Be (P63/mmc) / r2SCAN+rVV10 (remark: without LO-TO splitting) / top optical phonon: 713 cm-1
Cs2Sb (Pnma) / HSE (remark: it relaxed far from the starting structure) / volume: 50 Å³/atom; vs experiment: volume = 46.27 Å³/atom (diffraction)
Sr2CuO2Br2 (I4/mmm) / r2SCAN0 / volume: 20 Å³/atom; vs experiment: volume = 19.50 Å³/atom (diffraction)
L10 TiRh / rev-vdW-DF2 / longitudinal speed of sound: 5.61 km/s / transverse speed of sound: 2.44 km/s / Debye temperature: 334 K; vs experiment: TiRh (phase not stated): Debye temperature = 383 K (calorimetric)
B1 RbI, at the r2SCAN+rVV10 geometry / r2SCAN+rVV10 with independent particles and HSE06's gap, at 589 nm / refractive index: 1.73 / birefringence: 0.000; vs experiment: refractive index = 1.65 (rocksalt, single crystal)
RbSn2Br5 (I4/mcm) / r2SCANh / energy of formation: -1.2 eV/atom
paraelectric SbSI / RPBE (remark: it relaxed far from the starting structure) / lattice constant a: 11.596 Å / lattice constant b: 4.226 Å / lattice constant c: 11.898 Å; vs experiment: a = 8.533, b = 4.104, c = 10.142 Å (powder, 300 K, synchrotron XRD, on the paper's own axes)
K2CuGa3Se6 (C2/c) / vdW-DF-cx / energy of formation: -0.8 eV/atom
ε-FeSi (P213) / r²SCAN (remark: the same as without the splitting, since it is a metal in r²SCAN) / highest phonon at Γ with LO-TO splitting: 457 cm⁻¹
(NH4)6Sb4(SO4)3F12 (P3) / revPBE+D3 / volume: 11 Å³/atom
covellite CuS / MACE-MPA-0 (a learned potential that was trained on PBE), at its own relaxed structure and not DFT's / energy of formation: -0.2 eV/atom; vs experiment: formation enthalpy = -53.1 kJ/mol (covellite, 298.15 K)
zinc-blende HgSe (F-43m) / OFR2 / bulk modulus: 51 GPa; vs experiment: bulk modulus = 53.8 GPa
BaEr2ZnO5 (Pnma) / r2SCAN0 (remark: 4f levels left out) / calculated least direct gap: 5.83 eV
Tl2Hg3S4 (C2/c) / B3LYP (remark: it relaxed far from the starting structure) / volume: 35 Å³/atom; vs experiment: volume = 25.07 Å³/atom (293 K, diffraction)
β-Ga2Se3 (Cc) / BEEF-vdW / lattice constant a: 6.853 Å / lattice constant b: 12.052 Å / lattice constant c: 6.818 Å / cell angle β: 108.58 degrees; vs experiment: a = 6.66 Å (diffraction structure determination, on the paper's own axes)
hexagonal ReB2 / B3LYP / Debye temperature: 736 K; vs experiment: Debye temperature = 731 K (hexagonal ReB2 type, 295 K, from elastic constants, resonant ultrasound spectroscopy)
AlB2-type UB2 / AM05 / net moment: 0.0 μB/atom
1T-TiSe2 (P-3m1) / BEEF-vdW (remark: the same as without the splitting, since it is a metal in BEEF-vdW) / highest phonon at Γ with LO-TO splitting: 281 cm⁻¹
B1 BaSe / LAK / calculated least direct gap: 2.74 eV; vs experiment: smallest direct gap = 3.66 eV (NaCl type, single crystal, 2 K, direct gap at X point)
brucite Mg(OH)2 / revTPSS, Reuss's bound, as under hydrostatic pressure / bulk modulus: 39 GPa; vs experiment: bulk modulus = 42 GPa (brucite)
tetragonal scheelite BiVO4 / GGA-PBEsol / lattice constant a: 5.108 Å / lattice constant c: 11.578 Å; vs experiment: a = 5.147, c = 11.722 Å (tetragonal scheelite type)
BaAl4Se7 (Pc) / BEEF-vdW / energy of formation: -1.1 eV/atom
H-phase Ti2AlC / r2SCAN+D4 / lattice constant a: 3.048 Å / lattice constant c: 13.680 Å; vs experiment: a = 3.04, c = 13.6 Å (MAX phase)
B20 FeGe / HSEsol / calculated band gap: 0.0 eV; vs experiment: band gap = 0 eV (a metal, no gap)
corundum-type Ti2O3 / MS2 / volume: 10 Å³/atom; vs experiment: volume = 10.53 Å³/atom (diffraction)
CsSCN (Pnma) / vdW-DF2 / bulk modulus: 15 GPa; vs experiment: bulk modulus = 13.2 GPa (adiabatic)
CsSbS2 (P21/c) / revPBE+D3 / energy of formation: -0.8 eV/atom
rock-salt CaO (Fm-3m) / revPBE / electronic permittivity: 3.75; vs experiment: electronic permittivity = 3.4 (square of refractive index)
A15 Mo3Si (Pm-3n) / revTPSS / energy of formation: -0.4 eV/atom; vs experiment: formation enthalpy = -125.2 kJ/mol (single crystal, 298 K)
LiNO3 (R-3c) / BLYP / energy of formation: -0.9 eV/atom; vs experiment: formation enthalpy = -482.9 kJ/mol (298.15 K, National Bureau of Standards evaluation of thermochemical measurements)
MnSiO3 clinopyroxene / PBE+D3 (remark: D3 may have made this false) / calculated band gap: 1.9 eV
NaBO2 (R-3c) / LAK / volume: 11 Å³/atom; vs experiment: volume = 11.08 Å³/atom (diffraction)